When GeSi3 [P3m1] is calculated with PBEsol, the length of lattice vector a is 3.862 Å, the unit-cell parameter c is 6.378 Å, the density ρ is 3.163 g/cm³, the mean nearest-neighbour distance is 2.366 Å, the min. Si–1NN distance is 2.360 Å and the maximum first-shell Si–neighbour separation r_max is 2.410 Å. We ran PBEsol on HfTa3O8 [R-3] (at 1.5 GPa) and found that its length of lattice vector a is 7.270 Å, its unit-cell parameter c is 8.440 Å, its density ρ is 10.95 g/cm³, its mean nearest-neighbour distance is 2.035 Å, its min. Ta–1NN distance is 2.014 Å and its maximum first-shell Ta–neighbour separation r_max is 2.099 Å. When WNbS₄ [P6̄m2, no. 187] (under biaxial strain of -0.5% in the (0001) plane) is calculated with PBE+D3(BJ), the length of lattice vector a is 3.211 Å, the unit-cell parameter c is 12.02 Å, the density ρ is 6.269 g/cm³, the mean nearest-neighbour distance is 2.432 Å, the min. W–1NN distance is 2.418 Å and the maximum first-shell W–neighbour separation r_max is 2.418 Å. When TiZrPbSnO₆ [Imm2, no. 44] (under biaxial strain of -2.4% in the (001) plane) is calculated with r2SCAN, the length of lattice vector a is 5.484 Å, the b lattice parameter is 5.542 Å, the unit-cell parameter c is 9.162 Å, the density ρ is 6.691 g/cm³, the mean nearest-neighbour distance is 2.005 Å and the min. O–1NN distance is 1.755 Å. We ran rev-vdW-DF2 on ZnPtO₂ [P4/nmm, no. 129] (under biaxial strain of -1.5% in the (001) plane) and found that its length of lattice vector a is 3.941 Å, its unit-cell parameter c is 6.261 Å, its density ρ is 9.987 g/cm³, its mean nearest-neighbour distance is 2.039 Å, its min. O–1NN distance is 2.023 Å and its maximum first-shell O–neighbour separation r_max is 2.088 Å. When In₇P₅As₂ [R3m, no. 160] (+1.2% uniaxial deformation along [0001]) is calculated with PBEsol, the length of lattice vector a is 4.188 Å, the unit-cell parameter c is 72.88 Å, the density ρ is 4.988 g/cm³, the mean nearest-neighbour distance is 2.571 Å, the min. P–1NN distance is 2.559 Å and the maximum first-shell P–neighbour separation r_max is 2.564 Å. When RbLaMgO3 [Imm2] (at 2 GPa) is calculated with PBEsol, the length of lattice vector a is 3.562 Å, the b lattice parameter is 4.062 Å, the unit-cell parameter c is 12.82 Å, the density ρ is 5.314 g/cm³, the mean nearest-neighbour distance is 2.171 Å and the average Mg-site bond length (4 nearest neighbors) is 2.048 Å. We ran PBE on Ti₂ZrHfS₈ [Cmm2, no. 35] (under biaxial strain of -1% in the (001) plane) and found that its length of lattice vector a is 8.410 Å, its b lattice parameter is 8.420 Å, its unit-cell parameter c is 7.202 Å, its density ρ is 4.050 g/cm³, its mean nearest-neighbour distance is 2.397 Å and its min. S–1NN distance is 2.335 Å. When Cd₃ZnO₄ [P4̄3m, no. 215] (under biaxial strain of -0.5% in the (111) plane) is calculated with PBE, the length of lattice vector a is 5.001 Å, the density ρ is 6.196 g/cm³, the mean nearest-neighbour distance is 2.089 Å, the min. Zn–1NN distance is 2.009 Å, the maximum first-shell Zn–neighbour separation r_max is 2.010 Å and the strain along the (111) plane normal is 0.449 %. When SiSe₂ [Ibam, no. 72] (under biaxial strain of +1.5% in the (100) plane) is calculated with PBE+D3(BJ), the length of lattice vector a is 5.808 Å, the b lattice parameter is 9.608 Å, the unit-cell parameter c is 5.926 Å, the density ρ is 3.737 g/cm³, the mean nearest-neighbour distance is 2.302 Å and the min. Si–1NN distance is 2.302 Å. Experimentally, SiSe2 (Ibam) has a = 6.003 Å (quoted from Pearson's Handbook, on the paper's own axes). Experimentally, unstrained SiSe2 (Ibam) has a density of 3.65 g/cm³. When Fe₁₀V₂Sm [Immm, no. 71] is calculated with PBE, the length of lattice vector a is 4.676 Å, the b lattice parameter is 8.477 Å and the unit-cell parameter c is 8.549 Å. When Ga₂TeSe [P6̄m2, no. 187] (+1.6% uniaxial deformation along [11̄00]) is calculated with PBE+D3(BJ), the length of lattice vector a is 3.978 Å, the unit-cell parameter c is 16.19 Å, the density ρ is 5.228 g/cm³, the mean nearest-neighbour distance is 2.515 Å, the min. Te–1NN distance is 2.644 Å and the maximum first-shell Te–neighbour separation r_max is 2.652 Å. We ran r2SCAN on zinc-blende InSb [F4̄3m, no. 216] (+0.5% uniaxial deformation along [111]) and found that its length of lattice vector a is 6.562 Å, its density ρ is 5.561 g/cm³, its mean nearest-neighbour distance is 2.840 Å, its min. In–1NN distance is 2.840 Å, its maximum first-shell In–neighbour separation r_max is 2.845 Å and its ⟨ε_⊥⟩ is -0.097 %. As measured, unstrained InSb (F-43m) has a = 6.46 Å. As measured, unstrained InSb (cubic, F-43m) has a density of 5.775 g/cm³ (300 K). When Pb₂Mg₂Ba [P4/nmm, no. 129] (under biaxial strain of -0.75% in the (001) plane) is calculated with PBEsol, the length of lattice vector a is 4.898 Å, the unit-cell parameter c is 12.29 Å, the density ρ is 6.762 g/cm³, the mean nearest-neighbour distance is 3.057 Å, the min. Ba–1NN distance is 3.732 Å and the maximum first-shell Ba–neighbour separation r_max is 3.944 Å. Experimentally, unstrained Pb2Mg2Ba (CaBe2Ge2 type, P4/nmm) has a = 5, c = 12.11 Å (X-ray diffraction) and a density of 6.5 g/cm³ (measured density). When Pt₂GeSi [Pmc2₁, no. 26] is calculated with PBEsol, the length of lattice vector a is 3.665 Å, the b lattice parameter is 5.998 Å, the unit-cell parameter c is 5.659 Å, the density ρ is 13.11 g/cm³, the mean nearest-neighbour distance is 2.437 Å and the min. Ge–1NN distance is 2.494 Å. We ran r2SCAN+D3(BJ) on Mo2S3Se [P3m1] (at 1.5 GPa) and found that its length of lattice vector a is 3.187 Å, its unit-cell parameter c is 12.24 Å, its density ρ is 5.660 g/cm³ and its mean nearest-neighbour distance is 2.417 Å.